[r2SCAN+D4] BiI2Br (Immm): E_form = -0.58 eV/atom
[r2SCAN meta-GGA] MoPt2-type Pt2V: E_form = -0.61 eV/atom; vs experimental value: formation enthalpy -111.6 kJ/mol (direct synthesis calorimetry at 1473 K)
[DFT (PBEsol)] Mg2SrRaSe4 (No. 8): E_form = -1.58 eV/atom
[r2SCAN+rVV10] potassium hexafluoronickelate(IV) (No. 225): E_form = -2.53 eV/atom; vs experimental value: formation enthalpy -1963 kJ/mol (at 298 K, by solution calorimetry)